DFT results

Compound	Space group	Method	Remark	Result	observed
In0.375Ga0.625As0.3125Sb0.6875/In0.25Al0.75As on In0.625Al0.375As(001)	-	HSE06 + spin-orbit coupling	-	conduction band offset ΔEc (positive if lower in the first layer) 0.367 eV; valence band offset ΔEv (positive if lower in the second layer) 0.945 eV; calculated bandgap of the first layer 0.371 eV; calculated bandgap of the second layer 1.68 eV	-
Fm-3m TiC(100) on Im-3m Li(100)	-	r²SCAN+rVV10	-	work of separation per unit area 1.68 J/m^2; shortest interatomic distance across the interface 2.03 Å; Φ(film) − Φ(substrate) 1.57 eV	-
TiSb2 (110) [I4/mcm] contact on AlN (10-10) [P6_3mc], coincidence cell 2	-	r²SCAN+rVV10 with HSE06 band edges	this method failed a lab check: a barrier's change between two metals on one substrate	barrier height ΦBn 2.59 eV; barrier height ΦBp 3.06 eV	-
Pnma SrZrO3(101) on P42/nmc ZrO2(001)	-	r²SCAN+rVV10 with HSE06 band edges	-	valence band offset ΔEv (positive if lower in the substrate) 1.21 eV; conduction band offset ΔEc (positive if lower in the substrate) 0.818 eV	-
(102)-oriented SnIn2ZnP4 surface	I-42m	r2SCAN meta-GGA	-	surface formation energy 0.78 J/m^2	-
CdSe/MgSe interface, strained to GaSb (001)	-	HSE06 + spin-orbit coupling	-	conduction band offset ΔEc (positive if lower in the first layer) 1.27 eV; valence band offset ΔEv (positive if lower in the second layer) 0.703 eV; calculated bandgap of the first layer 1.39 eV; calculated bandgap of the second layer 3.36 eV	-
CaTiO3 (100) [Pnma] grown on CuGaS2 (110) [I-42d]	-	r²SCAN+rVV10	-	work of separation per unit area 1.05 J/m^2; shortest interatomic distance across the interface 1.90 Å; interface dipole Δ -1.35 eV	-
Fm-3m CdO(100) on P3221 SiO2(01-11)	-	r²SCAN+rVV10	-	work of separation per unit area 1.34 J/m^2; shortest interatomic distance across the interface 1.61 Å; interface dipole Δ -1.57 eV	-
Fm-3m NaBr(110) on P212121 BaSiO3(001)	-	r²SCAN+rVV10 with HSE06 band edges	-	valence band offset ΔEv (positive if lower in the substrate) 0.427 eV; conduction band offset ΔEc (positive if lower in the substrate) -0.696 eV	-
δ-TaN	Fm-3m	r2SCAN meta-GGA	-	bulk modulus B 354 GPa	TaN (P-6m2): bulk modulus = 351 GPa (powder, in situ high-pressure X-ray diffraction)
Ti2AlC (0001) [P6_3/mmc] contact on In2Ge2O7 (110) [C2/m]	-	r²SCAN+rVV10 with HSE06 band edges	this method failed a lab check: a barrier's change between two metals on one substrate	barrier height ΦBn -0.365 eV; barrier height ΦBp 4.24 eV	-
Ca/SiGe (001) contact	-	r2SCAN meta-GGA	-	interfacial energy -0.961 J/m^2	-